At the LDA level, L12 In$_{3}$Sc (-3.6% [111] uniaxial strain) shows a calculated band-gap energy of 0.00 eV. At the PET-OMAD-S (machine-learned potential) level, arsenopyrite-type FeSbS shows a volume per atom of 16.0 Å³ per atom. Experiment gives it a volume of 16.63 Å³/atom (diffraction). At the GGA-PBE level, hexagonal Mo$_{2}$HfN$_{3}$ (P$\bar{6}$m2) shows a density of states within about 0.4 eV of the Fermi energy of 0.417 states/eV per atom and a ΔE relative to the P$\bar{3}$m1 configuration of 13.49 meV atom⁻¹. At the GGA-PBEsol level, rhombohedral MgB$_{2}$TiO$_{6}$ (R$\bar{3}$) shows a lattice parameter a of 4.656 angstrom, a lattice parameter c of 14.52 angstrom, a ρ of 3.469 g/cm^3 and an avg. NN distance r$_{NN}$ of 1.515 angstrom. At the GGA-PBEsol level, trigonal AlGa$_{3}$N$_{3}$As (P3m1) (cell parameters taken from In$_{3}$AlN$_{3}$As) shows an avg. NN distance r$_{NN}$ of 2.076 angstrom and an average distance from the Ga site to its first coordination shell of 2.051 angstrom. According to GGA-PBE, rhombohedral AlInO$_{3}$ (R3m) has a volume per atom of 11.2 Å³ per atom. According to LDA, 1T-HfSe2 (P-3m1) (+3% biaxial strain in the (0001) plane) (remark: without LO-TO splitting) has a highest Γ-point phonon frequency of 204 cm⁻¹. At the WC level, monoclinic SnInCu (Cm) shows a density of states within about 0.2 eV of the Fermi energy of 0.342 states/eV per atom and an avg. Fermi velocity v$_{F}$ of 10.98 10⁵ m/s. According to GGA-PBE, tetragonal sodium lanthanum titanate (P4/mmm) has a K$_{0}$ of 177 GPa. According to GGA-PBE, ScTlS2 (P63/mmc) has a volume per atom of 23.5 Å³ per atom. According to PBE+U, Ba3VO4F (I4/mcm) has a total magnetic moment per atom of 0.22 μ_B/atom. According to CHGNet 0.3.0 (machine-learned potential), rhombohedral AlFeLa$_{2}$O$_{6}$ (R$\bar{3}$) ((0001)-plane biaxial strain: -0.75%) (remark: not the ground state) has a volume per atom of 11.7 Å³ per atom. According to GGA-PBE, wurtzite indium nitride has a heat of formation of 0.10 eV per atom. Experiment gives it a formation enthalpy of -4.2 kcal/mol (298 K). At the PET-OMat-S (machine-learned potential) level, w-boron nitride ((0001)-plane biaxial strain: -1.5%) (remark: without LO-TO splitting) shows a highest Γ-point phonon frequency of 1139 cm⁻¹. In the lab, unstrained BN (hexagonal, AA' stacking, P63/mmc) shows a highest zone-centre phonon of 1366 cm⁻¹ (Raman spectroscopy). At the GGA-PBEsol level, hexagonal Al$_{2}$ZnGeO$_{6}$ (P$\bar{6}$m2) shows a heat of formation of -2.06 eV per atom. According to GGA-PBEsol, BaYMn2O5 (P4/mmm) (-2.4% uniaxial strain along [001]) (remark: not the ground state) has a mean ε$_{trans}$ of -0.045 %.